Experiment gives MnMoO4 (C2/m) a volume of 14.23 Å³/atom (diffraction). With PBE, we obtain for wolframite-type manganese molybdate a mean atomic volume of 11.3 Å^3/atom.
In the lab, Au3 Rb1 Se2 (P-3m1) shows a volume of 28.17 Å³/atom (diffraction). With HSEsol, we obtain for Au3 Rb1 Se2 (P-3m1, #164) a mean atomic volume of 29.2 Å^3/atom.
Calculations on NiMn(BO3)2 (R-3) with r²SCAN yield a mean atomic volume of 8.5 Å^3/atom.
Calculations on Cl6 Cu1 Ga1 K2 (Fm-3m, #225) with r²SCAN+rVV10 yield a mean atomic volume of 22.8 Å^3/atom.
With r²SCAN+D4, we obtain for As3PS3 (Pnma) a mean atomic volume of 26.0 Å^3/atom.
Calculations on Cr1 La2 O6 V1 (P21/c, #14) with HSE06 yield a mean atomic volume of 11.9 Å^3/atom.
With r²SCAN, we obtain for cubic perovskite KMgBr3 a mean atomic volume of 29.9 Å^3/atom.
Experiment gives SrSb2O6 (P-31m) a volume of 14.35 Å³/atom (294 K, diffraction). Calculations on strontium metaantimonate (P63/mcm, #193) with r²SCAN yield a mean atomic volume of 14.6 Å^3/atom.
Calculations on sodium aluminate (P3121, #152) with r²SCAN yield a mean atomic volume of 12.1 Å^3/atom.
With r²SCAN, we obtain for Bi2 La3 Sb1 (P-3m1, #164) a mean atomic volume of 36.4 Å^3/atom.
With r²SCAN+rVV10, we obtain for C36 Cl1 F17 Pb9 (P1, #1) a mean atomic volume of 12.8 Å^3/atom.
Measurements on CaBi2 (Cmcm) find a volume of 30.82 Å³/atom (diffraction). With r²SCAN, we obtain for CaBi2 (Cmcm) a mean atomic volume of 31.2 Å^3/atom.
As measured, FeTiO3 (R-3) has a volume of 10.53 Å³/atom (diffraction). With r²SCAN+U, we obtain for iron(II) titanate (Immm, #71) a mean atomic volume of 10.3 Å^3/atom.
With r²SCAN, we obtain for Ac3HfAs5 (P63/m) a mean atomic volume of 26.5 Å^3/atom.
With r²SCAN+rVV10, we obtain for Dy1 Li1 S2 (R-3m, #166) a mean atomic volume of 20.2 Å^3/atom.
In the lab, MnTiO3 (R-3) shows a volume of 10.89 Å³/atom (diffraction). With r²SCAN+U, we obtain for pyrophanite (MnTiO3) (R-3) a mean atomic volume of 10.9 Å^3/atom.
Experiment gives SrAlF5 (P21/c) a volume of 12.76 Å³/atom (295 K, diffraction). Calculations on strontium aluminum fluoride (P212121, #19) with r²SCAN yield a mean atomic volume of 12.2 Å^3/atom.
With r²SCAN+U+rVV10, we obtain for molybdenum tetrachloride (P-1, #2) a mean atomic volume of 24.6 Å^3/atom.
With r²SCAN+rVV10, we obtain for Cs4CaCdSe4 (I-4) a mean atomic volume of 37.5 Å^3/atom.
With r²SCAN, we obtain for Ba5Ca (P63/mmc) a mean atomic volume of 63.6 Å^3/atom.
With PBE, we obtain for In1 Rh2 Zr1 (Fm-3m, #225) a mean atomic volume of 17.3 Å^3/atom.
Calculations on Cs2TlBi (Fm-3m) with PBE yield a mean atomic volume of 48.4 Å^3/atom.
Calculations on Br3 Ca3 P1 (Pm-3m, #221) with r²SCAN+rVV10 yield a mean atomic volume of 28.4 Å^3/atom.
Calculations on Au1 Ca1 Li1 (F-43m, #216) with r²SCAN yield a mean atomic volume of 25.8 Å^3/atom.